PBEsol+D3(BJ) gives AgI (space group P-3m1) (remark: without LO-TO splitting) a highest zone-center phonon of 139 cm-1. As measured, AgI (P63mc) has a highest zone-centre phonon of 112 cm⁻¹ (nanostructure, Raman scattering).
r2SCAN predicts that PtSn2 (space group Pnnm) has a density of states within about 0.2 eV of the Fermi level of 0.478 states/eV per atom.
OFR2 predicts that OPdTi2Zr (space group I4/mcm) has a density of states within about 0.2 eV of the Fermi level of 0.836 states/eV per atom.
r2SCAN predicts that SrNiF6 (space group R-3) (on the lattice of CaNiF6) has a calculated smallest direct gap of 2.433 eV.
PET-MAD-S 1.6 (machine-learned potential) predicts that Al2InPSb2 (space group P3m1) has a bulk modulus of 55 GPa.
PBEsol predicts that W2CoIr3 (space group R-3m) (remark: not the ground state) has a lowest optical phonon at the zone centre (negative if imaginary) of -114.7 cm⁻¹.
r2SCAN-L predicts that V2GeO (space group R3m) has a calculated band gap of 0.00 eV.
PBEsol gives ordered Mg0.5Zn0.5O (space group P4/nmm) (remark: doubtful: two programs disagree under PBEsol) a lattice thermal conductivity along the c axis at 300 K of 10.33 W/(m K).
HSE06+D3(BJ) gives STeTi (space group P-6m2) (at p = 1.5 GPa) a density of states within about 0.2 eV of the Fermi level of 0.454 states/eV per atom, a spin polarisation near the Fermi level of 14.88 % and a largest spin moment on one atom of 0.086 μB.
HSE06 predicts that Au6PdZn (space group I4/mmm) (remark: without LO-TO splitting) has a highest zone-center phonon of 170 cm-1.
MACE-MPA-0 (machine-learned potential) predicts that ordered Pb2CdSe1.5S0.5Te (space group Cm) has a transverse speed of sound in a polycrystal of 1.419 km/s and an elastic Debye temperature of 154.2 K.
HSE06 predicts that tellurium(VI) oxide (space group R-3c) (biaxially strained by +1.6% in the (10-10) plane) has a calculated smallest direct gap of 2.667 eV.
PBEsol predicts that Lu3MgO (space group Pm-3m) has a volume of 20.1 Å³/atom.
optB88-vdW predicts that CSbTa6 (space group R-3) has a volume of 17.2 Å³/atom.
CAM-B3LYP gives IrMgTlZr (space group F-43m) a volume of 18.1 Å³/atom.
r2SCAN+SOC predicts that InPt2Sc (space group P4/mmm) has a volume of 17.6 Å³/atom.